Formula, Space group, Case, Theory, Remark, Result, experiment
CaZnP, C2/m, -, mBEEF, -, enthalpy of formation -0.82 eV per atom, -
Al₂Ga₂BP₅, "R3m, no. 160", -, hybrid DFT (HSE06), -, calculated lowest direct bandgap 1.617 eV; reciprocal of the direction-averaged inverse hole effective mass 0.286 m_e, -
SnMo₃Nb₃Ge, "R3, no. 146", -, DFT (PBEsol), -, electrical resistivity at 300 K 51.6 uOhm cm, -
rock-salt ZnS, Fm-3m, -, DFT (PBEsol), doubtful, N(E) within ~0.4 eV of E_F 0.263 states/eV per atom, -
ordered Mg₀.₅Cd₀.₅Se, "Cm, no. 8", -, hybrid DFT (HSE06), -, calculated band gap E_g 2.49 eV, -
B₂NP, "P-4m2, no. 115", -, hybrid DFT (HSE06), -, calculated lowest direct bandgap 2.241 eV, -
MoHf₂Sb, "P4/mmm, no. 123", -, rVV10, -, N(E) within ~0.2 eV of E_F 0.733 states/eV per atom; mean Fermi speed 4.115 10⁵ m/s, -
chalcopyrite-type LiPN₂, -, -, DFT (PBEsol), doubtful, κ_L along the c axis at 300 K 42.31 W/(m K), -
Sn₂SSeTe₂, "P3m1, no. 156", "biaxial ε_∥ = +2%, (0001) plane", r²SCAN-L, -, N(E) within ~0.2 eV of E_F 0.211 states/eV per atom, -
ordered In₀.₂₅Al₀.₇₅N, "R3m, no. 160", -, DFT (r2SCAN), -, atomic volume 11.6 Å^3/atom, -
ordered Mg₀.₇₅Zn₀.₂₅O, "P3m1, no. 156", "biaxial ε_∥ = +1.5%, (0001) plane", DFT (r2SCAN), -, cell parameter a 3.288 Å; c-axis lattice parameter 10.28 Å; calculated density 3.489 g cm⁻³; mean nearest-neighbour distance 1.980 Å; shortest bond length from O to its first coordination sphere 1.971 Å; maximum first-shell bond length around oxygen 1.996 Å, -
InRu₂Ta, "Fm-3m, no. 225", -, PET-OMAD-S (machine-learned potential), -, G_VRH 112.7 GPa; modulus of elasticity (Hill average) 290.5 GPa; c11 360.6 GPa; c12 163.5 GPa; c44 123.3 GPa; Poisson's ratio from the Hill-averaged bulk and shear moduli 0.289, -
Ir₂MoTa, "I-4m2, no. 119", -, MS-B86bl, -, enthalpy of formation -0.35 eV per atom, -
AuPdRhZr, "Pmmm, no. 47", +1.6% [010] uniaxial strain, rev-vdW-DF2, -, "N(E) within ~0.2 eV of E_F 0.213 states/eV per atom; mean Fermi speed 3.506 10⁵ m/s; energy difference ΔE with respect to the unstrained lattice 2.388 meV/atom; σ (uniaxial, tension positive) 2.910 GPa", -
Hg₃BeTe₄, "P3m1, no. 156", -, DFT (r2SCAN), without LO-TO splitting, ω_max(Γ) 449 cm⁻¹, -
In₂AgNi₂Pd, "Cmmm, no. 65", -, DFT (r2SCAN), -, enthalpy of formation -0.07 eV per atom, -
Mg2ScSn, P4/mmm, -, WC, -, calculated band gap E_g 0.00 eV, -
2H-GaS, -, +1.5% [0001] uniaxial strain, rev-vdW-DF2, -, atomic volume 21.9 Å^3/atom, unstrained GaS (P63/mmc): volume 21.57 Å³/atom (diffraction)
Cu₄FeS₄, "I-42m, no. 121", +2% [001] uniaxial strain, DFT-LDA, -, calculated band gap E_g 0.00 eV, -
GaNaAs, "C2/m, no. 12", "biaxial ε_∥ = -3%, (001) plane", DFT (PBEsol), -, atomic volume 22.3 Å^3/atom, -
Rb2KAu3Bi2, R-3m, -, HSE12s, -, CBM effective mass 0.37 m_e, -
AuKRbAs, "P2₁/m, no. 11", -, hybrid DFT (HSE06), -, calculated band gap E_g 1.55 eV, -
Ta₂NaCsO₆, "Fm-3m, no. 225", -, DFT (PBEsol), -, enthalpy of formation -2.59 eV per atom, -
In₂YLa₅N₂, "I4/mmm, no. 139", -, SevenNet-0 (machine-learned potential), -, atomic volume 26.4 Å^3/atom, -
A15 Mo3Ga, Pm-3n, -, DFT (PBEsol), -, "Poisson's ratio from the Hill-averaged bulk and shear moduli 0.282; polycrystalline longitudinal sound velocity 6.481 km s⁻¹; speed of sound (shear waves, polycrystal) 3.573 km s⁻¹; Debye temperature Θ_D from the average sound velocity 482.5 K", -
Al₅W, "R-3c, no. 167", -, r²SCAN+SOC, doubtful: it includes the strain energy of another functional's geometry, enthalpy of formation -0.16 eV per atom, -
Al₃GaAs₂Sb₂, "P-4m2, no. 115", -, DFT (PBEsol), -, c13 46.15 GPa; c33 89.28 GPa; c44 42.90 GPa; Poisson's ratio from the Hill-averaged bulk and shear moduli 0.268; H_V (empirical estimate) 5.117 GPa; polycrystalline longitudinal sound velocity 4.942 km s⁻¹, -
ordered Hg₀.₅Zn₀.₅S, "P3m1, no. 156", -, DFT-LDA, -, enthalpy of formation -0.56 eV per atom, -
Cu₂AgPd₃, "P-3m1, no. 164", -, PET-OMat-S (machine-learned potential), -, enthalpy of formation -0.08 eV per atom, -
Al₂S₂Se, "C2/m, no. 12", -, PET-MAD-S 1.6+D3(BJ) (machine-learned potential), -, G_VRH 22.15 GPa; modulus of elasticity (Hill average) 55.31 GPa; Poisson's ratio from the Hill-averaged bulk and shear moduli 0.248, -
HgPb₃Se₄, "P4/mmm, no. 123", -, MS-B86bl, -, N(E) within ~0.2 eV of E_F 0.160 states/eV per atom, -
Ni₃MgS₄, "P-43m, no. 215", +1.5% shear deformation between [001] and [110], PET-OMat-S (machine-learned potential), -, softest optical mode frequency at q = 0 (negative if unstable) 90.50 cm⁻¹, -